L21 TiCu<sub>2</sub>Al / MACE-MPA-0 (machine-learned potential) / average volume per atom: 13.7 Å^3/atom; vs measured: volume = 13.66 Å³/atom (diffraction)
MoAu5 in P-62m / DFT (PBEsol) / average volume per atom: 16.7 Å^3/atom
Ga7AlN4P4 in P3m1 / DFT-LDA (remark: doubtful: it includes the strain energy of another functional's geometry) / enthalpy of formation: -0.43 eV atom⁻¹
Sr<sub>2</sub>Pt<sub>3</sub>ZnGe<sub>4</sub> in P-4m2, tetragonal / optB88-vdW / density of states N(E) averaged over approximately E<sub>F</sub> ± 0.2 eV: 0.466 states/eV per atom
MgHg<sub>2</sub>Be<sub>2</sub>Te<sub>5</sub> in I-4m2, tetragonal / DFT (PBEsol) / effective mass of electrons: 0.09 mₑ
CoPtPdCu in F-43m, cubic / HSE06 hybrid DFT / average volume per atom: 13.7 Å^3/atom
NiGe<sub>2</sub>SeTe<sub>2</sub> in I4/mmm, tetragonal / r2SCAN meta-GGA (remark: not the ground state; doubtful) / enthalpy of formation: 0.08 eV atom⁻¹
RuI<sub>3</sub> (ruthenium triiodide) in C2/m, monoclinic / r2SCAN meta-GGA / density of states N(E) averaged over approximately E<sub>F</sub> ± 0.2 eV: 0.777 states/eV per atom / spin polarisation of the electronic states near the Fermi level: -86.12 % / highest spin moment of any atom: 0.652 μB
SiGe<sub>3</sub> in I-42d, tetragonal / r2SCAN meta-GGA / average volume per atom: 22.0 Å^3/atom
SrAuO<sub>2</sub> in C2/m, monoclinic, -1.5% uniaxial strain along [010], other dimensions held / evGW@r2SCAN / calculated band gap: 3.67 eV
La<sub>3</sub>B<sub>2</sub>C<sub>2</sub>N<sub>2</sub> in C2/m, monoclinic / r2SCAN meta-GGA / average volume per atom: 15.9 Å^3/atom
Ba<sub>3</sub>TaO<sub>6</sub> in C2/m, monoclinic / r2SCAN meta-GGA / density of states N(E) averaged over approximately E<sub>F</sub> ± 0.2 eV: 1.110 states/eV per atom